Calculations on In7P2As3Sb2 [#160] (uniaxial strain ε = -1.5% along [1-100]) with DFT-HSE06 yield a calculated band gap of 0.0 eV.
Calculations on chalcopyrite InCuS2 [#122] with DFT-HSE06 yield a calculated band gap of 1.2 eV. Experiment gives InCuS2 (I-42d) a band gap of 1.5 eV (tetragonal, direct).
Calculations on BTe [#164] with GW (G₀W₀@HSE06) yield a calculated band gap of 2.6 eV.
Calculations on Ag2HgSnSSe3 [Cm] with DFT-HSE06 yield a calculated band gap of 0.5 eV.
With TM, we obtain for GaAlZr8 [#83] a calculated band gap of 0.0 eV.
With rVV10, we obtain for LaFBrI [#160] a calculated band gap of 2.7 eV.
Calculations on Bi4As2Se3 [#164] with HSE06+D3 yield a calculated band gap of 0.7 eV.
Calculations on MgZnO2 [P4/nmm] (at 3 GPa) with DFT-HSE06 yield a calculated band gap of 3.8 eV. In the lab, MgZnO2 (alloy, P63mc) shows a band gap of 4.5 eV (film).
Calculations on ZnMnS2 [#115] with DFT-r2SCAN yield a calculated band gap of 1.9 eV.
Calculations on BaMg2P2 [I4/mmm] with MS2 yield a calculated band gap of 1.0 eV.
With optB88-vdW, we obtain for CdAt2 [R-3m] a calculated band gap of 1.3 eV.
Calculations on CoAl [P213] with HSEsol yield a calculated band gap of 0.5 eV. Experimentally, CoAl (Pm-3m) has a band gap of 0 eV (metallic, no gap).
Calculations on Cd2Cs2SSe2 [#12] (+1% equibiaxial strain in (100)) with DFT-PBEsol yield a calculated band gap of 1.3 eV.
With DFT-HSE06, we obtain for Y2Cu2In [Immm] a calculated band gap of 0.0 eV.
With HISS, we obtain for TiCr2Mn [F-43m] a calculated band gap of 0.0 eV.
With HSE12s, we obtain for SnCuAg2S4 [#82] a calculated band gap of 0.0 eV.
Calculations on Mo3NbHf2 [#166] with DFT-PBEsol yield a calculated band gap of 0.0 eV.
With HSE06+D3(BJ), we obtain for tellurobismuthite (Bi2Te3) a calculated band gap of 0.8 eV. In experiments on it, the band gap is 0.13 eV (298 K).
Calculations on HgMg3Se2Te2 [#156] (in the Cd3HgSe2Te2 lattice) with PBEsol+SOC yield a calculated band gap of 0.2 eV.
Calculations on PtMoTe4 [#164] with LDA (VWN) yield a calculated band gap of 0.0 eV.
With rev-vdW-DF2, we obtain for CaPd2PGe [I4mm] a calculated band gap of 0.0 eV.
Calculations on InZr6Si [#200] with DFT-PBEsol yield a calculated band gap of 0.0 eV.
Calculations on PbBr3 [#12] (shear strain of +3.38% between the [100] and [010] directions) with r2SCAN+rVV10 yield a calculated band gap of 2.2 eV.
Calculations on SrMgZn2H8 [Cmmm] with DD-RSH-CAM yield a calculated band gap of 2.2 eV.